Calculated properties

GeI2La2 [R-3m] by HSE06 → theoretical least direct gap 0.72 eV
Al2S5Zn2 [C2] by HSE06 → theoretical least direct gap 4.12 eV
Al2O4Sr [P21] by r2SCAN → theoretical least direct gap 5.00 eV [experiment: optical gap = 6.5 eV (onset of fundamental absorption in VUV spectra)]
alpha-TiNBr [Pmmn] by HSE06 → theoretical least direct gap 1.60 eV
AlLi2Mg2P3 [Imm2] by HSE06 → theoretical least direct gap 2.38 eV
La2S2Te [P-3m1] by r2SCAN+rVV10 → theoretical least direct gap 2.46 eV
AgGeCl3 [R3] by HSE06 → theoretical least direct gap 3.48 eV
Zn3SbI3 [R3m] by HSE06 → theoretical least direct gap 2.08 eV
brown phase BaCuNd2O5 by HSE06 (remark: 4f levels left out) → theoretical least direct gap 3.85 eV
Al3As3Be2I4 [C2221] by r2SCAN+rVV10 → theoretical least direct gap 2.27 eV
BiO2Tl [I-4m2] by HSE06 → theoretical least direct gap 1.12 eV
BiNaO3 [Cmcm] by HSE06 → theoretical least direct gap 1.99 eV